Computed values

compound  symmetry  system  method  remark  result  lab value
Ga2AlAs3  Pmm2  -  r²SCAN  -  average volume per atom 22.8 A^3/atom  -
CsAlH4  F-43m  -  PET-OMAD-S (machine-learned potential)  -  enthalpy of formation -0.20 eV/atom  CsAlH4 (phase not stated): formation enthalpy -165 kJ/mol (298 K)
Ga3AlN4  #121  ε_[001] = -3%, uniaxial  r²SCAN  -  calculated energy band gap 2.77 eV  Ga3AlN4 (alloy, P63mc): band gap 3.95 eV (film, 106 nm, 300 K, spectroscopic ellipsometry)
AlVO4  #13  -  r²SCAN  -  static dielectric constant ε0 31.7  -
Ni3S  #63  +1.5% isotropic strain within the (001) plane  OFR2  -  calculated energy band gap 0.00 eV  -
Al3NPAs  Imm2  -3% biaxial strain in the (001) plane, other dimensions held  PBEsol0  -  calculated energy band gap 1.54 eV  -
Rb2KTeH  #123  -  PET-OMat-S (machine-learned potential)  without LO-TO splitting  highest phonon wavenumber at q = 0 (without LO–TO splitting) 626 cm^-1  -
Fe3CoNi  Cmcm  -  r²SCAN  -  net magnetization 2.17 Bohr magnetons per atom  -
A15 Mo3Ga  #223  -  vdW-DF2  -  density of states N(E) averaged over approximately EF ± 0.4 eV 0.457 states/eV per atom  -
Pt2SiGe3  #6  -  vdW-DF3-opt2  -  enthalpy of formation -0.36 eV/atom  -
Hf2GaSb3  P-4m2  at 1.5 GPa  HSE  -  calculated energy band gap 0.00 eV  -
MgY2In  #71  -  HSE  -  density of states N(E) averaged over approximately EF ± 0.4 eV 0.526 states/eV per atom; frequency of the highest optical mode at Γ in the computed cell 230.5 cm^-1  -
B4PAsSb2  #38  -  GGA-PBEsol  -  bulk modulus K 125 GPa  -
GeSiO4  #109  ε_[110] = +1%, uniaxial  r²SCAN  -  strain energy per atom 0.677 meV per atom; σ (uniaxial, tension positive) 2.543 GPa  -
TaV3Rh4  #139  -  PET-OMat-S (machine-learned potential)  -  polycrystalline transverse sound velocity 2.891 km/s; Debye characteristic temperature from elastic data 396.6 K  -
YNi2GeAs  I4mm  -  PBEsol+DMFT  -  maximum dynamically screened moment of a d shell in the paramagnetic state 0.041 μB; largest instantaneous d-shell magnetic moment 0.967 μB; quasiparticle mass enhancement factor m*/mb 1.179  -